Simulation summary

* LiHfAu4 in C2/m: r²SCAN volumetric mass density 15.47 g/cm^3, ΔE vs. competing phases 25 meV atom⁻¹, atomisation energy per atom 4.12 eV/atom, electronic DOS g(E<sub>F</sub>) 0.37 per eV per atom
* orthorhombic Ta<sub>2</sub>SrBaO<sub>7</sub> in Immm, orthorhombic: r²SCAN cell volume per atom 14 Å3/atom [expt.: volume = 14.35 Å³/atom (diffraction)]
* hexagonal DyCsS<sub>2</sub> in P6<sub>3</sub>/mmc, hexagonal: r²SCAN κ<sub>L</sub> along a at room temperature (BTE, r2SCAN) 4.36 W m-1 K-1, b-axis lattice thermal conductivity at room temperature from the Boltzmann transport equation with r2SCAN 4.36 W m-1 K-1, κ<sub>L</sub>,c(300 K) from DFT (r2SCAN) + phonon BTE 2.26 W m-1 K-1, κ-weighted median phonon MFP (r2SCAN, BTE, 300 K) 25.0 nm, direction-averaged phonon thermal conductivity of the isotopically pure crystal at room temperature from the Boltzmann transport equation with r2SCAN 3.68 W m-1 K-1, four-phonon contribution to the total scattering rate of heat-carrying phonons at room temperature (BTE, r2SCAN) 11.0 %
* Sc4TaN5 in P63/mmc, (10-13) surface: r²SCAN surface energy γ 2.7 J m-2
* orthorhombic Al<sub>2</sub>Ca<sub>5</sub>Sb<sub>6</sub> in Pbam, orthorhombic: r²SCAN+rVV10 volumetric mass density 4.35 g/cm^3, ΔE vs. competing phases -20 meV atom⁻¹, atomisation energy per atom 3.66 eV/atom [expt.: density = 4.26 g/cm³ (Ca5Ga2As6 type, single crystal, directly measured density, not X-ray)]
* Cu2ZnSiTe3S in P1: DD-RSH-CAM with spin-orbit coupling calculated energy band gap 1.6 eV
* tetragonal Ni<sub>5</sub>Fe<sub>7</sub> in P4/mmm, tetragonal: r²SCAN volumetric mass density 8.37 g/cm^3, ΔE vs. competing phases 25 meV atom⁻¹, atomisation energy per atom 4.73 eV/atom, electronic DOS g(E<sub>F</sub>) 0.70 per eV per atom
* tetragonal Cd<sub>4</sub>SrO<sub>5</sub> in I4/m, tetragonal: r²SCAN incompressibility 131 GPa
* LaCO in C2/m: r²SCAN+rVV10 cell volume per atom 17 Å3/atom
* ScMg2Ni in I4/mmm: r²SCAN net magnetization 0.0 μB per atom
* monoclinic Ga<sub>2</sub>Cu<sub>2</sub>Se<sub>3</sub>S in C2, monoclinic: HSE calculated energy band gap 1.5 eV [expt.: CuGaS0.5Se1.5 (alloy, I-42d): optical gap = 1.67 eV (absorption)]
* trigonal PtLaI in P-3m1, trigonal: r²SCAN enthalpy of formation -1.5 eV/atom
* tetragonal CuPN<sub>2</sub> in I-42d, tetragonal: r²SCAN's bands fitted to HSE06's (with spin-orbit coupling) energy gap E<sub>g</sub> of the band structure used, at the HSE06+SOC level 3.26 eV
* hexagonal Ti<sub>3</sub>ZnN<sub>2</sub> in P6<sub>3</sub>/mmc, hexagonal: anisotropic Eliashberg theory in PBEsol superconducting transition temperature from anisotropic Eliashberg theory 1.7 K
* orthorhombic SnPd<sub>5</sub>Mn<sub>2</sub> in Pbam, orthorhombic: r²SCAN+rVV10 calculated energy band gap 0.0 eV
* monoclinic Tb<sub>2</sub>C<sub>2</sub>Te in C2/c, monoclinic: r²SCAN κ-weighted median phonon MFP (r2SCAN, BTE, 300 K) 11.3 nm, four-phonon contribution to the total scattering rate of heat-carrying phonons at room temperature (BTE, r2SCAN) 12.1 %